NiCs₆O₄ (P6₃mc) / PBE+U / E_f: -1.1 eV atom⁻¹
Pb₃Y (Pm-3m) / optB88-vdW / E_f: -0.3 eV atom⁻¹ [experiment: formation enthalpy = -112.1 kJ/mol (direct isoperibol calorimetry)]
Mn2CoNiGe2 (P-6m2) / MACE-MPA-0 (machine-learned potential) / min. optical phonon freq. at Γ (imag. as negative): 50.98 cm⁻¹
WSTe (P-6m2) / optB86b-vdW / volume: 21 Å^3/atom
MgGeO₂ (P4/nmm) / vdW-DF-cx / volume: 16 Å^3/atom
Sn₄CoTh (Cmcm), in the ThCoGa₄ lattice / r2SCAN / mean nearest-neighbour distance: 2.531 Å / first-shell ⟨d⟩ at the Sn site: 2.825 Å
Ga2AlN3 (P3m1), P3m1 order with 17% unlike pairs / WC / calculated band gap: 2.4 eV [experiment: Ga2AlN3 (alloy, P63mc): band gap = 4.09 eV (film, photoluminescence peak)]
SrH₂ (Pnma), in the BaH₂ lattice / r2SCAN / Hill-averaged shear modulus G_H: 13.14 GPa / VRH Young's modulus: 29.15 GPa / Poisson's ratio (Voigt–Reuss–Hill average): 0.110 / longitudinal wave speed c_L in a polycrystal: 3.336 km s⁻¹ / transverse elastic wave velocity in the polycrystal: 2.209 km s⁻¹